DFT results

crystal & space group & case & method & theoretical band gap [eV] & lab value \\
\hline
monoclinic K$_{2}$TiCl$_{2}$I$_{4}$ & #12 & at the lattice parameters of K$_{2}$HfCl$_{2}$I$_{4}$ & PBE0 & 2.6 & - \\
tetragonal KGaGeS$_{4}$ & #82 & - & vdW-DF2 & 2.1 & - \\
CaMgSi & Pnma & - & HSE & 0.3 & band gap 0.26 eV (photoemission) \\
orthorhombic Mg$_{3}$V$_{2}$O$_{8}$ & #64 & +0.5% isotropic strain within the (001) plane & HSE & 5.1 & unstrained Mg3V2O8 (Cmce): optical gap 3.85 eV (fundamental absorption boundary, optical absorption) \\
orthorhombic LaNi$_{3}$Zn$_{2}$ & #65 & - & LDA (VWN) & 0.0 & - \\
kesterite-type Cu$_{2}$ZnGeTe$_{4}$ & - & -0.5% isotropic strain within the (001) plane & GGA-PBEsol & 0.0 & - \\
tetragonal Mg$_{2}$CdZnO$_{4}$ & #115 & external pressure of 4 GPa & HSE & 3.0 & - \\
trigonal RbZnSbCl$_{6}$ & #149 & - & MS-B86bl & 3.5 & - \\
SnSiGe2 & P-4m2 & at 0.5 GPa & HSE & 0.6 & - \\
Ti3N & R-3c & - & BLYP & 0.0 & - \\
orthorhombic Sr$_{2}$MgSb$_{2}$ & #36 & uniaxially strained by -1.6% along [001] & HSE & 1.3 & - \\
trigonal Rb$_{2}$PdF$_{6}$ & #164 & external pressure of 5 GPa & DFT-LDA & 2.0 & - \\
orthorhombic Ta$_{3}$Pt$_{4}$Cu & #47 & - & HISS & 0.0 & - \\
cubic Y$_{2}$Pt$_{6}$B & #225 & - & r2SCAN+rVV10 & 0.0 & - \\
tetragonal Ti$_{4}$Ag & #139 & - & rMS-RPBEl & 0.0 & - \\
rhombohedral Ti$_{2}$Pt$_{2}$GeSi & #160 & - & HSE & 1.7 & - \\